[PBEsol] HfGeSi2O8 (Imm2, No. 44), (001) biaxial strain, ε = +2%: electron band mass = 0.36 m0
[PBE0@PBE] LuLiH2F2 (R3m), at 8 GPa: theoretical smallest direct gap = 5.937 eV
[r²SCAN] CoFe (Pm-3m, No. 221), under an applied pressure of 6 GPa: cell volume per atom = 11.2 A^3/atom [observed: CoFe (Pm-3m) at ambient pressure: volume = 11.66 Å³/atom (diffraction)]
[Stillinger-Weber (force field)] Hg2Zn2SeSTe2 (P3m1), -1.5% uniaxial strain along [0001]: cell volume per atom = 27.2 A^3/atom
[PBEsol] Sc3C2F (P-3m1, No. 164): wavenumber of the lowest-lying optical phonon at the Brillouin zone centre (negative if imaginary) = 76.81 cm⁻¹
[MACE-MPA-0 (machine-learned potential)] MoTl6 (Fm-3m, No. 225): B_0 = 33 GPa
[PBEsol] sodium thioarsenite (R3c, No. 161): E_f = -0.85 eV atom⁻¹
[PBE] Pb2ZrSnO6 (Pmm2, No. 25), ε_[100] = -1.5%, uniaxial: cell volume per atom = 14.6 A^3/atom